[HSE06+D3(BJ)] Zr2TiS2Se4 [P3m1], neutral Se vacancy (site 2 of 4), 36-site supercell, all Δμ = 0 relative to the elemental phases (remark: doubtful: it includes the strain energy of another functional's geometry): formation energy = 4.2 eV
[r2SCAN+rVV10] orthorhombic CaZrO3: volume per atom = 13 Å³ per atom [observed: volume = 12.87 Å³/atom (diffraction)]
[optB88-vdW] CaF2-type CoSi2, Rh-for-Si substitution, on 1 of 16 sublattice sites: density of states within about 0.4 eV of the Fermi energy = 0.381 states/eV per atom
[r2SCAN meta-GGA] fergusonite YNbO4 [C2/c], Cd substituting for Y, 1 in 4: net spin magnetic moment per cell = 0.982 μB, highest spin moment of any atom = 0.083 μB
[GAM] VTaCSe2, Br-for-Se substitution (next to 3 Ta) in a sheet, doped with 5.56% bromine: density of states within about 0.4 eV of the Fermi energy = 0.333 states/eV per atom
[DFT-LDA] epsilon-HFeO2(100), thickness t = 8.3 Å: magnetic moment = 0.8 μB/atom
[PBEsol+DMFT] CrZrCN(11-20) [R3m], thickness t = 9.4 Å (remark: not the ground state): largest screened d-shell local moment in the paramagnetic phase = 1.605 μB, largest instantaneous d-shell magnetic moment = 2.361 μB
[DFT (PBEsol)] MnPt2Ni9, (0001)-oriented slab, approx. thickness: 12 Å, orientation: {111} (parent cubic basis), substitution: Co for outermost Ni: average distance from each atom to its closest neighbor = 2.483 Å, thickness between the outermost atoms = 10.34 Å, substituent–host nearest-neighbor distance in the film = 2.461 Å
[r2SCAN meta-GGA] CaY3 [P-6m2], Zr-for-Y substitution (next to 12 Y), on 1 of 27 sublattice sites: substitutional energy = 0.3 eV
[r2SCAN meta-GGA] HfPd2In [P4/mmm], Pb-for-In substitution, at a (001) biaxial strain of +1.6% (ordered structure's axes), site fraction 1/8 (remark: doubtful: it includes the strain energy of another functional's geometry): substitutional energy = 0.5 eV
[r2SCAN+SOC] Cs4BeP2 [R-3m]: theoretical smallest direct gap = 1.639 eV
[HSE06 hybrid DFT] V6PtGa [Pm-3], Zn substituting for Ga, 1 in 4: density of states within about 0.4 eV of the Fermi energy = 0.698 states/eV per atom
[LDA+U] FeSO4F [C2/c], Cl substituting for O (site 1 of 2), 1 in 16 (remark: not the ground state): net spin magnetic moment per cell = 19 μB, highest spin moment of any atom = 4.158 μB
[r2SCAN+D3(BJ)] layered perovskite Sr2RuO4 [I4/mmm], Ca-for-Ru substitution, on 1 of 5 sublattice sites (remark: doubtful: the average over energy may be far from the value at the Fermi level itself, and can even change the other way): density of states within about 0.4 eV of the Fermi energy = 0.434 states/eV per atom
[PET-OMat-S (machine-learned potential)] Ga2Te5 [I4/m]: Voigt–Reuss–Hill shear modulus = 15.97 GPa, aggregate Young's modulus Y (VRH) = 35.34 GPa, stiffness matrix element C11 = 33.38 GPa, stiffness matrix element C12 = -3.49 GPa, stiffness matrix element C13 = 7.66 GPa, stiffness matrix element C33 = 53.59 GPa
[r2SCAN+D3(BJ)-ATM] TiAl2Cl8 [C2/c], neutral Al-on-Ti antisite, 44-atom cell, from the pure elements (remark: doubtful: it includes the strain energy of another functional's geometry): formation energy = 2.4 eV
[WC] Fe2Ni10AsP [I4/mmm]: theoretical bandgap = 0.0 eV
[DFT (PBEsol)] CrCuAl2 [P4/mmm], vanadium-for-Cr substitution, on 1 of 8 sublattice sites: density of states within about 0.4 eV of the Fermi energy = 0.556 states/eV per atom, spin polarisation near the Fermi level = 8.96 %, net spin magnetic moment per cell = 8.086 μB, highest spin moment of any atom = 1.500 μB
[DFT (PBEsol)] Y2Ni3TiGe4 [P-4m2]: density of states within about 0.4 eV of the Fermi energy = 0.513 states/eV per atom
[HSE12+SOC] Nb3VN4(11-20) [P3m1], thickness t = 4.7 Å (remark: doubtful): theoretical smallest direct gap = 0.691 eV
[HSE06 hybrid DFT] Zn2AlIn2MnS8 [C2/m]: magnetic moment = 0.3 μB/atom
[WC] NaAlH4(101) [I41/a], thickness t = 4.5 Å: electron affinity = 1.5 eV
[r2SCAN meta-GGA] CaFe2Al3 [Cmcm]: density of states within about 0.4 eV of the Fermi energy = 0.554 states/eV per atom, spin polarisation near the Fermi level = -23.05 %, highest spin moment of any atom = 2.199 μB
[MS0] YInBi2, (110) film, about 9 Å thick, with Sc for the outermost Y: workfunction = 3.9 eV
[DFT (PBEsol)] SrGe2 [R-3m]: volume per atom = 25 Å³ per atom [observed: SrGe2 (P-3m1): volume = 25.11 Å³/atom (diffraction)]
[HSE06 hybrid DFT] BaRhO6I [P312], (11-20) surface, 5.2 Å film: electron affinity = 4.1 eV
[HSE06 hybrid DFT] Ag3CuIn3(10-10) [P63/mmc], thickness t = 14.4 Å: density of states within about 0.2 eV of the Fermi energy = 0.314 states/eV per atom
[mBEEF] FeCoAl [P3m1], neutral Fe vacancy (14-fold site), 36-atom cell: density of states within about 0.4 eV of the Fermi energy = 0.627 states/eV per atom, spin polarisation near the Fermi level = -37.25 %, net spin magnetic moment per cell = 37.39 μB, highest spin moment of any atom = 2.774 μB
[HISS+SOC] Au2Ga2Sb(0001) [P63/mmc], thickness t = 12.8 Å: theoretical bandgap = 0.0 eV
[PET-OMat-S (machine-learned potential)] SrAu2Zn2(100) [P4/nmm], thickness t = 9.0 Å: γ_surf = 0.6 J/m2
[vdW-DF3-opt1] GaAl4AsSb4 [Imm2] (remark: doubtful: it includes the strain energy of another functional's geometry): heat of formation = -0.2 eV atom⁻¹
[HSE06 hybrid DFT] CuInBrI3 [P1]: theoretical largest energy gap near the Fermi level = 2.820 eV, theoretical energy of the lowest unoccupied state relative to the highest occupied state = 2.820 eV